Calculated properties

HSE06+D3 predicts that Pd2IBr3 (space group C2, monoclinic) has a computed band gap of 1.73 eV.
HSEsol gives Rb2Pt3Se4 (space group Fmmm, orthorhombic) a computed band gap of 1.92 eV.
DFT-HSE06 predicts that InSI (indium sulfide iodide) (space group P3m1, trigonal) has a computed band gap of 0.70 eV.
DFT-r2SCAN gives TaFe2 (space group P63/mmc) a computed band gap of 0.00 eV. Measurements on it find a band gap of 0 eV (metallic, no gap).
DFT-HSE06 gives NH4SnI5 (space group P-42m, tetragonal) a computed band gap of 1.50 eV.
DFT-HSE06 gives NaScS2 (space group I41/amd, tetragonal) a computed band gap of 2.50 eV.
DFT-r2SCAN predicts that BaBi2O2F4 (space group I4/mmm) has a computed band gap of 3.28 eV.
DD-r²SCANH with spin-orbit coupling gives Cs2RbCl3 (space group Cmmm, orthorhombic) a computed band gap of 8.51 eV.